Calculations on rhombohedral Na6 P2 Pd1 (space group R$\bar{3}$m) with r2SCAN meta-GGA yield an atomic volume of 21.4 Å3/atom. With r²SCAN+rVV10, we obtain for monoclinic C$_{9}$H$_{14}$O$_{5}$ (space group P2$_{1}$) an atomic volume of 8.3 Å3/atom. With r²SCAN+rVV10, we obtain for monoclinic C$_{14}$H$_{8}$CuN$_{8}$ (space group Cc) an atomic volume of 10.7 Å3/atom. Experimentally, RbPO3 (P21/c) has a volume of 16.50 Å³/atom (diffraction). Calculations on RbPO3 (space group Pnma) with r2SCAN meta-GGA yield an atomic volume of 17.7 Å3/atom. Calculations on tetragonal Al4 Hf1 Ta2 (space group I4/mmm) with r2SCAN meta-GGA yield an atomic volume of 17.2 Å3/atom. Calculations on monoclinic As6 Y5 Zr1 (space group C2/m) with r2SCAN meta-GGA yield an atomic volume of 23.8 Å3/atom. Calculations on tetragonal Bi1 F8 Li1 Pb1 (space group I$\bar{4}$) with r2SCAN meta-GGA yield an atomic volume of 13.6 Å3/atom. With r2SCAN meta-GGA, we obtain for TiRuP (space group Pnma) an atomic volume of 13.7 Å3/atom. Calculations on rhombohedral Ag4 Ge2 Te5 (space group R$\bar{3}$m) with r²SCAN+rVV10 yield an atomic volume of 26.9 Å3/atom. Calculations on monoclinic C$_{7}$H$_{8}$N$_{2}$OS (space group P2$_{1}$/c) with r²SCAN+rVV10 yield an atomic volume of 9.8 Å3/atom. Calculations on hexagonal C2 Sn1 V3 (space group P6$_{3}$/mmc) with r2SCAN meta-GGA yield an atomic volume of 11.9 Å3/atom. With r2SCAN meta-GGA, we obtain for orthorhombic Ir3 Rh1 Si2 (space group Pmc2$_{1}$) an atomic volume of 13.4 Å3/atom.